DFT results

At the r2SCAN level, tetragonal CsCuC2 in P4_2/mmc, tetragonal shows a lattice constant a of 4.906 Å and a lattice constant c of 9.301 Å. When it is measured, a = 4.941 Å (X-ray powder diffraction).